With HISS+SOC, we obtain for K3Ag3Sb2 [R-3m] a calculated widest DOS gap near the Fermi level EF of 1.835 eV and a calculated highest occupied to lowest unoccupied eigenvalue gap of 1.835 eV.
Calculations on the point defect I_Cl in CdCl₆Cs₂Sn [#225] (1 of 18 replaced) with HSE06 yield a calculated widest DOS gap near the Fermi level EF of 2.526 eV and a calculated highest occupied to lowest unoccupied eigenvalue gap of 2.526 eV.
With r2SCAN+rVV10, we obtain for O₈SiSn₆ [#216] a calculated widest DOS gap near the Fermi level EF of 1.744 eV and a calculated highest occupied to lowest unoccupied eigenvalue gap of 1.744 eV.
With r²SCAN, we obtain for the point defect V_S⁰ (site 1 of 4) in CdS₇Zn₆ [#5] (28 atoms per supercell) a calculated widest DOS gap near the Fermi level EF of 2.418 eV and a calculated highest occupied to lowest unoccupied eigenvalue gap of 2.418 eV.
With vdW-DF-cx, we obtain for the point defect W_Ta in tantalum pentoxide (Ta₂O₅) [#55] (W doping level: 12.5%) a calculated widest DOS gap near the Fermi level EF of 2.826 eV and a calculated highest occupied to lowest unoccupied eigenvalue gap of 0.000 eV. When undoped Ta2O5 (phase not stated) is measured, the band gap is 3.9 eV.
With r2SCAN0, we obtain for the point defect Ge_Nb in wolframite indium niobate (1 of 4 replaced) a calculated widest DOS gap near the Fermi level EF of 3.622 eV, a calculated highest occupied to lowest unoccupied eigenvalue gap of 1.418 eV, a total spin moment ms of the cell of 1 μB and a largest atomic spin magnetic moment of 0.395 μB.
With HSE06, we obtain for Ge substituting for Sn in Cs2ZnSnTe4 [I-42m] (1 in 4) a calculated widest DOS gap near the Fermi level EF of 1.610 eV and a calculated highest occupied to lowest unoccupied eigenvalue gap of 1.610 eV.
With r2SCANh, we obtain for calcium metavanadate (CaV₂O₆) [#12] a calculated widest DOS gap near the Fermi level EF of 4.119 eV and a calculated highest occupied to lowest unoccupied eigenvalue gap of 4.119 eV.
Calculations on ordered In₀.₃₇₅Ga₀.₃₇₅Al₀.₂₅P [#16] with DD-RSH-CAM+SOC yield a calculated widest DOS gap near the Fermi level EF of 2.169 eV and a calculated highest occupied to lowest unoccupied eigenvalue gap of 2.169 eV.
Calculations on the point defect Br_Te in stannite Cu₂SiTe₄Zn [#121] (1 of 16 replaced) with HSE06 yield a calculated widest DOS gap near the Fermi level EF of 0.683 eV, a calculated highest occupied to lowest unoccupied eigenvalue gap of 0.683 eV, a total spin moment ms of the cell of 1 μB and a largest atomic spin magnetic moment of 0.314 μB. Experiment gives undoped Cu2SiTe4Zn (stannite, I-42m) a band gap of 1.47 eV (300 K, direct).
Calculations on CsLiMgS2 [C2/m] with DSH yield a calculated widest DOS gap near the Fermi level EF of 5.424 eV and a calculated highest occupied to lowest unoccupied eigenvalue gap of 5.424 eV.
Calculations on Te substituting for Cl (2-fold site) in H4CdCN2OCl2 [P-1] (1 in 8) with HSE06+D3(BJ) yield a calculated widest DOS gap near the Fermi level EF of 2.483 eV, a calculated highest occupied to lowest unoccupied eigenvalue gap of 1.502 eV, a total spin moment ms of the cell of 1 μB and a largest atomic spin magnetic moment of 0.413 μB.
With sX-LDA, we obtain for Cd₆HgTe₇ [#160] a calculated widest DOS gap near the Fermi level EF of 0.818 eV and a calculated highest occupied to lowest unoccupied eigenvalue gap of 0.818 eV.
With HSE06, we obtain for TiSi6C7 [Imm2] a calculated widest DOS gap near the Fermi level EF of 2.007 eV and a calculated highest occupied to lowest unoccupied eigenvalue gap of 2.007 eV.
With r²SCAN, we obtain for GeI₃In [#63] a calculated widest DOS gap near the Fermi level EF of 1.768 eV and a calculated highest occupied to lowest unoccupied eigenvalue gap of 1.768 eV.
Calculations on gallium phosphide (GaP) with rVV10 yield a calculated widest DOS gap near the Fermi level EF of 1.543 eV and a calculated highest occupied to lowest unoccupied eigenvalue gap of 1.543 eV. Experiment gives it a band gap of 2.25 eV (zincblende, 300 K).
With HSE06, we obtain for the point defect Bi_Te (site 6 of 6) in ordered Mg₀.₅Cd₀.₅Te [#25] (Bi doping level: 16.7%) (remark: doubtful) a calculated widest DOS gap near the Fermi level EF of 0.295 eV, a total spin moment ms of the cell of 0.333 μB and a largest atomic spin magnetic moment of 0.175 μB.
With PBEsol, we obtain for the point defect Nb_W in double perovskite Ca₂MnO₆W (1 of 4 replaced) (remark: not the ground state; doubtful) a calculated widest DOS gap near the Fermi level EF of 0.404 eV.
With r2SCAN+rVV10, we obtain for monoclinic HfO2 [P21/c] a calculated widest DOS gap near the Fermi level EF of 4.601 eV and a calculated highest occupied to lowest unoccupied eigenvalue gap of 4.601 eV. As measured, it has a band gap of 5.7 eV (monoclinic).
With optB88-vdW, we obtain for Ra substituting for K in KTaO3 [Pm-3m] (1 in 8) a calculated widest DOS gap near the Fermi level EF of 2.304 eV and a calculated highest occupied to lowest unoccupied eigenvalue gap of 0.000 eV. When undoped KTaO3 (cubic perovskite, Pm-3m) is measured, the band gap is 3.57 eV (electroreflectance).
With r2SCAN+rVV10, we obtain for Re substituting for Nb in Ba3SrNb2O9 [P-3m1] (25% Re) a calculated widest DOS gap near the Fermi level EF of 1.843 eV and a calculated highest occupied to lowest unoccupied eigenvalue gap of 0.000 eV.
With optB88-vdW, we obtain for the point defect Cd_Hg in ordered Hg₀.₂Zn₀.₈S₀.₈Se₀.₂ [#160] (1 of 4 replaced) a calculated widest DOS gap near the Fermi level EF of 0.907 eV and a calculated highest occupied to lowest unoccupied eigenvalue gap of 0.907 eV.
Calculations on the point defect Cd_Zn (site 2 of 2) in ordered Mg₀.₂₅Zn₀.₇₅O [#65] (1 of 12 replaced) with vdW-DF2 yield a calculated widest DOS gap near the Fermi level EF of 1.330 eV and a calculated highest occupied to lowest unoccupied eigenvalue gap of 1.330 eV. In experiments on Mg0.25Zn0.75O (alloy, P63mc), the band gap is 3.83 eV (film, optical absorption).
With HSE06, we obtain for Al₃B₂N₅ [#160] a calculated widest DOS gap near the Fermi level EF of 4.313 eV and a calculated highest occupied to lowest unoccupied eigenvalue gap of 4.313 eV.